- Mg2BeGa4Al2Te12 (space group No. 5): r2SCAN shear modulus 19 GPa, Young's modulus 49 GPa
- α-Al4SiC4: HSE06 formation energy -0.05 eV/atom
- scheelite calcium tungstate: r2SCAN elongation of the equilibrium shape 1, flatness of the equilibrium shape 1.17, share of the equilibrium shape on its main form of face 37 %, mean surface energy of the equilibrium shape 0.67 J/m², formation energy of a 5 nm particle -2.806 eV per atom, sphericity of the equilibrium shape 0.94
- Hg3BeS4 (space group I-42m), (001) surface: r2SCAN surface energy 0.29 J/m2
- MnAs2 (110) (space group No. 58): r2SCAN work function 4.71 eV
- Zr(CO3)(OH)2 (space group No. 4): r2SCAN+rVV10 density 4.09 g/cm³, energy above competing phases 37 meV/atom, cohesive energy 5.67 eV/atom
- monoclinic lanthanum nickel manganite: r2SCAN+U largest atomic moment 2.73 μB, magnetisation 0.50 T, lead of parallel spins over the best other order 30 meV per magnetic atom; vs experiment: net moment 0.495 μB/atom (roughly, at 5 K, from the saturation magnetisation, on a polycrystal); La2NiMnO6 (double perovskite): ordered moment 3 μB (ceramic, for Mn, neutron diffraction)
- NaBaMnAlS4 (space group No. 82): HSE06 net magnetic moment 0.00 μB/atom